r²SCAN run on Sc2Pt (P-62m) finished: volume per atom = 20.4 Å^3/atom; vs experimental value: Sc2Pt (Pnma): volume 20.24 Å³/atom (diffraction)
r²SCAN run on Pd4AuIn (C2/m) finished: volume per atom = 16.0 Å^3/atom
r²SCAN run on EuNb8O14 (Pbam) finished: volume per atom = 12.3 Å^3/atom
r2SCAN+U run on Ca2LaMn4AmO12 (Pm) finished: volume per atom = 11.2 Å^3/atom
r2SCAN+rVV10 run on HgSbAs (P3m1) finished: volume per atom = 25.7 Å^3/atom
r²SCAN run on Cu9Se8 (R3m) finished: volume per atom = 19.5 Å^3/atom
r²SCAN run on Eu5Ta4O15 (P-3m1) finished: volume per atom = 13.2 Å^3/atom
r²SCAN run on LaCu2Zn2 (I4/mmm) finished: volume per atom = 18.1 Å^3/atom
r²SCAN run on Cu2Ag5Au5 (C2/m) finished: volume per atom = 16.5 Å^3/atom
r²SCAN run on Hf5Rh2In4 (Pbam) finished: volume per atom = 20.1 Å^3/atom; vs experimental value: volume 19.88 Å³/atom (diffraction)
r²SCAN run on ordered Ba0.5Sr0.5 (P63/mmc) finished: volume per atom = 62.1 Å^3/atom
r2SCAN+rVV10 run on Na2MgSnSe4 (C2) finished: volume per atom = 25.9 Å^3/atom
r²SCAN run on Ba5Ag2 (C2/c) finished: volume per atom = 48.1 Å^3/atom
r²SCAN run on CuSbSe (P213) finished: volume per atom = 20.9 Å^3/atom
r²SCAN run on La2NH3 (C2/m) finished: volume per atom = 16.2 Å^3/atom
r²SCAN run on NaCuAlF6 (P-31c) finished: volume per atom = 12.0 Å^3/atom
r2SCAN+rVV10 run on C17H15FO3S (P-1) finished: volume per atom = 9.6 Å^3/atom
r²SCAN run on Li4YPu3S8 (R-3m) finished: volume per atom = 21.2 Å^3/atom
r²SCAN run on Sc2Mg2Cu2AgZn (P-4m2) finished: volume per atom = 17.1 Å^3/atom
r²SCAN run on Ta2Al5Ge5 (Cmcm) finished: volume per atom = 17.7 Å^3/atom
r2SCAN+rVV10 run on C12H12N4O2S (P-1) finished: volume per atom = 9.3 Å^3/atom
r²SCAN run on CoPd (R-3m) finished: volume per atom = 13.1 Å^3/atom
r²SCAN run on BaMg6Ag2 (P4/mmm) finished: volume per atom = 24.9 Å^3/atom
r2SCAN+rVV10 run on hexahydroborite (Ca[B(OH)4]2·2H2O) finished: volume per atom = 7.8 Å^3/atom; vs experimental value: volume 8.27 Å³/atom (diffraction)